Calculated properties

Compound  Symmetry  measured  Theory  Remark  Highest Γ-point phonon frequency [1/cm]
MgAl2B6  No. 191  -  HSE06  without LO-TO splitting  1006
Y2Mn3CoGe4  P-4m2  -  PET-OMat-S (machine-learned potential)  without LO-TO splitting  284
Mg2SOCl2  No. 5  -  rev-vdW-DF2  without LO-TO splitting  717
Ga7N5P2  No. 160  -  PET-OMat-S (machine-learned potential)  without LO-TO splitting  637
Sr2SiCN4  C2/m  -  PBEsol  without LO-TO splitting  2010
SrYMg4Co2  No. 38  -  MACE-MPA-0 (machine-learned potential)  without LO-TO splitting  240
bismuth orthoniobate  No. 36  BiNbO4 (Pnna): highest zone-centre phonon 894 cm⁻¹ (powder, Raman scattering at room temperature)  MACE-MPA-0 (machine-learned potential)  without LO-TO splitting  831
K2CuAuCl6  I4/mmm  -  SevenNet-0 (machine-learned potential)  without LO-TO splitting  332
ordered In0.2Ga0.8As  No. 8  -  GFN1-xTB (tight binding)  without LO-TO splitting  241
Ag2TiWO6  No. 146  -  CHGNet 0.3.0+D3(BJ) (machine-learned potential)  without LO-TO splitting  724
AuAl3In2Se8  No. 81  -  PET-OMat-S (machine-learned potential)  without LO-TO splitting  370
Ca2Lu2O5  No. 123  -  HISS+SOC  without LO-TO splitting  767